DFT results

compound, space group, system, functional, remark, result, expt.
Y3Ir2Pd, Cmmm, "neutral Pd-on-Y antisite (8-fold site), 24-atom cell", optB88-vdW, -, density of electronic states g(E) within roughly 0.4 eV on either side of the Fermi level 0.476 states/eV per atom, -
GaZnAu2Sr(100), I-4m2, d_slab = 10.7 Å, DFT (PBEsol), -, electron work function 3.66 eV, -
scheelite-type MoCaO4, -, "Cu(Ca), on 1 of 4 sublattice sites", SCAN+rVV10, -, total spin moment ms of the cell 1 μB; maximum local spin moment 0.712 μB, -
RhFeNb6, Pm-3, "Ru(Rh), on 1 of 4 sublattice sites", r²SCAN+rVV10, "doubtful: the average over energy may be far from the value at the Fermi level itself, and can even change the other way", density of electronic states g(E) within roughly 0.4 eV on either side of the Fermi level 0.739 states/eV per atom, -
InCdLiSe3(010), Cm, d_slab = 6.3 Å, vdW-DF-C09, -, electron affinity (EA) 4.10 eV, -
Ni4Br5Cl3, P1, -, r2SCAN meta-GGA, -, calculated band gap 0.16 eV, -
Cd2Cs2OSe2(010), C2/m, d_slab = 8.7 Å, HISS+SOC, -, calculated smallest valence-to-conduction band gap at the same k-point 2.818 eV, -
SnCs2Cl4I2, I4/mmm, -, DFT (PBEsol), -, hole effective mass (harmonic mean over directions) 1.049 m₀; modulus of rigidity (Hill average) 5.34 GPa; Hill Young's modulus EH 13.81 GPa; elastic constant C11 20.53 GPa; elastic constant C12 7.31 GPa; elastic constant C13 9.02 GPa, -
Sc3Pd2Al3Si, P31m, "Au substituting for Pd, 1 in 12", HSE06 hybrid DFT, -, density of electronic states g(E) within roughly 0.4 eV on either side of the Fermi level 0.341 states/eV per atom, -
Sn2Ti2NbS10, C2/m, "freestanding sheet, 1-layer", r²SCAN+SOC, doubtful: it includes the strain energy of another functional's geometry, formation energy from the elements -0.99 eV per atom, -
Ag2HPO4, P3112, -, HSE06 hybrid DFT, -, calculated max. energy gap near EF 2.959 eV; calculated energy separation between the highest filled and lowest empty states 2.959 eV, -
Al2CuSe4, P-42m, "V(Al)⁰, 28-atom simulation cell", HSE06 hybrid DFT, "doubtful: the average over energy may be far from the value at the Fermi level itself, and can even change the other way", density of electronic states g(E) within roughly 0.4 eV on either side of the Fermi level 0.371 states/eV per atom, -
KRbPt2F12, R-3m, -, r2SCAN meta-GGA, -, volume per atom 15.3 A^3/atom, -
Zn3NiZr2, -, "(10-10) thin film, around 9 Å in thickness, indices relative to the ordered structure's axes, outermost Zn exchanged for Ag", r2SCAN meta-GGA, -, net magnetic moment μ 0.34 μB per atom, -
Co4Pt4Mn, I4/mmm, -, SevenNet-0 (machine-learned potential), -, volume per atom 13.4 A^3/atom, -
InCdZnCuS4, I-4, -, HSE06 hybrid DFT, -, hole effective mass (harmonic mean over directions) 0.573 m₀; ΔH_mix relative to CuCd2InS4 (I-42m) and CuZn2InS4 (I-42m) 0.420 meV atom⁻¹, -
Au9MnMg2, P4/mmm, -, PBEsol+DMFT, -, maximum dynamically screened moment of a d shell in the paramagnetic state 3.970 μB; instantaneous d-shell moment (maximum over sites) 4.033 μB, -
Fe6SiGe2, P31m, "V(Fe)⁰ (13-fold site), pure-element reservoirs, 27-atom supercell", r2SCAN meta-GGA, -, ΔEf 0.92 eV, -
Ba5As2(001), C2/c, d_slab = 12.9 Å, r2SCAN meta-GGA, -, mean NN distance 3.254 Å; separation of the film's two opposite outermost atomic planes 11.92 Å; shortest interatomic distance 3.168 Å, -
ScYSi, I4/mmm, -, SevenNet-l3i5 (machine-learned potential), -, frequency of the lowest Γ-point optical mode (negative values denote imaginary frequencies) 93.46 cm^-1, -
Nb8CN3, P-3m1, "Cl(N) (site 2 of 2), on 1 of 12 sublattice sites", r2SCAN meta-GGA, -, lattice parameter a 3.134 Å; c-axis length 19.80 Å; average nearest-neighbor distance at the 6-coordinate dopant site 2.441 Å; per-atom volume change ΔV/V0 1.752 %, -
HfTiZr6Pd4, I4mm, -, PET-OMAD-S (machine-learned potential), -, formation energy from the elements -0.49 eV per atom, -
ilmenite-type ZnSiO3, -, -, HSE06 hybrid DFT, -, volume per atom 9.0 A^3/atom, ZnSiO3 (C2/c): volume = 11.05 Å³/atom (diffraction)
purple plague (AuAl2), Fm-3m, -, r²SCAN+SOC, doubtful, density of electronic states g(E) within roughly 0.4 eV on either side of the Fermi level 0.305 states/eV per atom, -